Formula & Symmetry & Case & Theory & Remark & Volume per atom [Å3/atom] & experiment \\
\hline
Cs$_2$ScI$_5$ & P4/mmm & -1.5% uniaxial strain along [001] & PET-OMat-S (machine-learned potential) & - & 52.3 & - \\
Cu & I4/mmm & - & EAM (force field) & doubtful: it relaxed to a cell whose proportions differ from the given one's by over 8% & 12.4 & Cu (Fm-3m): volume 11.83 Å³/atom (diffraction) \\
Ba$_2$Ni$_2$Al & Immm & - & DFT (PBEsol) & - & 24.8 & - \\
cubic perovskite SrTaO$_3$ & - & +1.5% biaxial strain in the (110) plane & AM05 & - & 13.2 & - \\
Ag2Sn3GeTe6 & C2/m & - & DFT (PBEsol) & - & 26.9 & - \\
ZnS2C2Se6F6 & R-3 & - & r²SCAN+D3(BJ) & - & 19.5 & - \\
BaGa & P$\bar{1}$ & - & hybrid DFT (HSE06) & - & 34.0 & - \\
Cs$_2$RbAsF$_6$ & Fm$\bar{3}$m & -2.4% biaxial strain in the (110) plane & hybrid DFT (HSE06) & - & 20.9 & - \\
Au$_2$InAsSe$_4$ & I$\bar{4}$ & - & DFT (PBEsol) & - & 27.0 & - \\
orthorhombic Ti$_3$Sn & - & at 4 GPa & hybrid DFT (HSE06) & - & 17.1 & - \\
FeCoPd6 & P4/mmm & - & rVV10 & - & 14.9 & - \\
InCuPbS$_3$ & Ama2 & - & PET-OMat-S (machine-learned potential) & - & 21.4 & - \\
C5H5FBrN & P21/m & at 1.5 GPa & PET-OMat-S+D3(BJ) (machine-learned potential) & - & 10.9 & - \\
Mn$_2$CrTiS$_6$ & R3 & - & SevenNet-0 (machine-learned potential) & not the ground state & 15.3 & - \\
Ge$_7$SSe$_5$Te & R3m & - & DFT (r2SCAN) & - & 23.9 & - \\
Mo$_3$CrAl$_2$C$_2$ & P3m1 & - & SevenNet-0 (machine-learned potential) & - & 12.8 & - \\